compound, symmetry, system, method, remark, result, experimental value
Ba2ZrPbO6, Fm-3m, -, PBEsol, -, Poisson's ratio (Hill average) 0.266; longitudinal speed of sound in a polycrystal 5.797 km/s; transverse speed of sound in a polycrystal 3.275 km/s; elastic Debye temperature 439.0 K, -
Ta2TiC3, P-3m1, -, revPBE, doubtful: it includes the strain energy of another functional's geometry, formation energy -0.76 eV/atom, -
Sn3Se2Te, Immm, -, PBEsol, -, formation energy -0.38 eV/atom, -
fluorite-type lutetium dihydride, -, -, PBE, -, volume 10.5 Å³/atom, volume 10.62 Å³/atom (diffraction)
NbMoN2, P-6m2, -, r²SCAN, -, formation energy -0.84 eV/atom, -
Ga2AlP2Sb, P3m1, on the lattice of Ga2AlAs2Sb, PBE, -, elastic constant C44 32.44 GPa; Poisson's ratio (Hill average) 0.181; longitudinal speed of sound in a polycrystal 4.856 km/s; transverse speed of sound in a polycrystal 3.029 km/s; elastic Debye temperature 336.4 K, -
TiFe3N, Pm-3m, -, PBEsol, -, density of states within about 0.2 eV of the Fermi level 0.792 states/eV per atom; spin polarisation near the Fermi level 31.95 %; largest spin moment on one atom 0.563 μB, -
omega-phase titanium, -, P = 4 GPa, rev-vdW-DF2, -, volume 16.2 Å³/atom, Ti (P63/mmc) at ambient pressure: volume 17.66 Å³/atom (diffraction)